First-principles data

## B₄CO₄ in I-4, tetragonal, (110) slab, 8.1 Å thick film
r²SCAN+D4 results
calculated E_g^dir: 5.372 eV

## Al₂Ru in I4/mmm, tetragonal, Ta incorporated on the Ru sublattice, 1 out of 9
AM05 results
remark: doubtful: it includes the strain energy of another functional's geometry
substitution energy E_sub: 2.9 eV

## Fe₂Lu in P6₃/mmc, hexagonal
r2SCAN meta-GGA results
density of states within about 0.4 eV of the Fermi energy: 1.016 states/eV per atom
spin polarization near E_F: -62.23 %
max. atomic spin moment m_s: 2.518 Bohr magnetons
experimental value: Fe2Lu (Fd-3m): ordered moment = 1.69 μB (polycrystal, for Fe, 4.2 K, 57Fe spin-echo NMR)

## Fe₃TaV₂ in P4/mmm, tetragonal, (101) slab, 10.7 Å thick film
GGA-PBEsol results
surface energy: 3.2 J/m²

## Se₂TeY₂ in Immm, orthorhombic, P incorporated on the Te sublattice, 1 out of 7
r2SCAN meta-GGA results
substitution energy E_sub: 1.8 eV

## Al₄Co₅Ge in P4/mmm, tetragonal, Fe incorporated on the Co sublattice (site 2 of 3), 1 out of 20
N12 results
remark: doubtful: it includes the strain energy of another functional's geometry
substitution energy E_sub: 0.3 eV

## AgMnZn in P4/nmm, tetragonal, (110) slab, 7.9 Å thick film
HSE06 hybrid DFT results
density of states within about 0.2 eV of the Fermi energy: 0.477 states/eV per atom

## Nb₅PdRu₆ in Immm, orthorhombic, (001) slab, 12.7 Å thick film
r²SCAN+SOC results
remark: doubtful: it includes the strain energy of another functional's geometry
surface energy: 2.6 J/m²

## Mo₃TaW in I4mm, tetragonal, Zr incorporated on the W sublattice, 1 out of 5
GGA-PBEsol results
density of states within about 0.4 eV of the Fermi energy: 0.467 states/eV per atom

## Sr2RuGa3 in P63/mmc, (10-10) surface, 5.0 Å film
r²SCAN+rVV10 results
E_vac − E_F: 2.3 eV

## tricalcium aluminate (Ca₃Al₂O₆) in I4/mmm, tetragonal
rigid-ion Morse (force field) results
cell volume per atom: 11 Å^3/atom
experimental value: Ca3Al2O6 (Pm-3m): volume = 13.43 Å³/atom (diffraction)

## dimanganese boride (Mn₂B) in Fddd, orthorhombic, (010) slab, 3.5 Å thick film
r2SCAN meta-GGA results
magnetic moment per atom: 2.0 μ_B/atom

## D011 nickel trialuminide, (001) slab, 4.8 Å thick film
r2SCAN meta-GGA results
surface energy: 1.2 J/m²

## Ga₂InTe₃ in C2/m, monoclinic
HSE06+D3 results
calculated bandgap energy: 1.6 eV

## F₅MnSr in C2/c, monoclinic, S incorporated on the F sublattice (site 1 of 3), 1 out of 20
r2SCAN meta-GGA results
remark: not the ground state
substitution energy E_sub: 4.2 eV

## Au₄HfSc in C2/m, monoclinic, (010) slab, 5.3 Å thick film
r2SCAN meta-GGA results
E_vac − E_F: 4.1 eV

## Nb₃Rh in Pm-3n, cubic, Zr incorporated on the Nb sublattice, 1 out of 24
r²SCAN+SOC results
density of states within about 0.4 eV of the Fermi energy: 0.783 states/eV per atom

## wolframite-type nickel molybdate in P2/c, monoclinic, Au incorporated on the Mo sublattice, 1 out of 4
TM results
remark: not the ground state
total spin moment per cell: 7 Bohr magnetons
max. atomic spin moment m_s: 1.546 Bohr magnetons

## Ni₄Zn in R-3m, rhombohedral, (10-11) slab, 4.3 Å thick film
GGA-PBEsol results
magnetic moment per atom: 0.4 μ_B/atom

## Pd3Au2Al in Cmmm, Zn substituting for Pd (13-fold site), 8.33% Zn
optB88-vdW results
density of states within about 0.4 eV of the Fermi energy: 0.300 states/eV per atom

## C₈MoSi₇ in P3m1, trigonal
GFN1-xTB (tight binding) results
density of states within about 0.4 eV of the Fermi energy: 0.193 states/eV per atom
arithmetic mean of the Voigt and Reuss shear moduli: 115.5 GPa
Hill-averaged Young's modulus: 286.5 GPa
elastic constant C11: 365.1 GPa
elastic constant C12: 120.5 GPa
elastic constant C13: 78.77 GPa

## AsAuCa in P6₃mc, hexagonal, (11-20) slab, 6.6 Å thick film
HISS results
remark: doubtful: it includes the strain energy of another functional's geometry
surface energy: 0.6 J/m²

## In₅S₂SeTe₂ in R-3m, rhombohedral
PET-OMAD-S (machine-learned potential) results
formation energy from the elements: -0.4 eV per atom

## InSbTe₄ in C2/m, monoclinic, (010) slab, 8.6 Å thick film
GGA-PBEsol results
surface energy: 0.4 J/m²

## Cu₂HgIn₂S₅ in Cm, monoclinic, (010) slab, 3.9 Å thick film
HISS results
E_vac − E_CBM: 3.7 eV

## ZrTiC in C2/m
vdW-DF-cx results
remark: doubtful: it includes the strain energy of another functional's geometry
formation energy from the elements: -0.7 eV per atom

## rubidium pentafluoroantimonate (Rb₂SbF₅) in Cmcm, orthorhombic, (001) slab, 13.6 Å thick film
HISS+SOC results
calculated E_g^dir: 6.240 eV

## TiMo2TaSe8 in Pmm2
HSE06 hybrid DFT results
density of states within about 0.4 eV of the Fermi energy: 0.375 states/eV per atom

## Cr₄IrMo in F-43m, cubic, neutral Ir-on-Cr antisite defect, 24-atom cell, chemical potentials of the pure elements
r2SCAN meta-GGA results
E_f: -0.5 eV

## Hg₂Se₂Te₃Zn₃ in R3m, rhombohedral, (11-20) slab, 8.6 Å thick film
BEEF-vdW results
ionization energy: 5.5 eV

## Co₃Fe₁₂Ni in Pm-3m, cubic
HSE06 hybrid DFT results
remark: doubtful: it includes the strain energy of another functional's geometry
mixing enthalpy with respect to Fm-3m Fe₃Co and Fm-3m Fe₃Ni: -8.000 meV/atom

## CdZnTe2 in Pmc21, (010) surface, 7.7 Å film
SOGGA results
E_vac − E_CBM: 3.5 eV